First-principles data

According to r2SCAN meta-GGA, Ba3SrCuO5 (Pmmn, No. 59) has a mean atomic volume of 18.0 Å³/atom. According to r2SCAN meta-GGA, ScMgNi (Cmcm, No. 63) has a mean atomic volume of 18.5 Å³/atom. At the r2SCAN+rVV10 level, YBi2O4Br (P4/mmm, No. 123) shows a mean atomic volume of 17.1 Å³/atom. Measurements on it find a volume of 17.10 Å³/atom (diffraction). At the r2SCAN meta-GGA level, Ho3BiN (Pm-3m) shows a mean atomic volume of 21.8 Å³/atom. At the r2SCAN meta-GGA level, Ca2Pd2Ag (Immm, No. 71) shows a mean atomic volume of 21.8 Å³/atom. According to DFT (PBE), K2TaSbO6 (Fm-3m, No. 225) has a mean atomic volume of 13.0 Å³/atom. According to r2SCAN meta-GGA, PtAu7In2 (Pm, No. 6) has a mean atomic volume of 17.9 Å³/atom. According to r2SCAN meta-GGA, TlIn(SeO4)2 (P321, No. 150) has a mean atomic volume of 16.3 Å³/atom.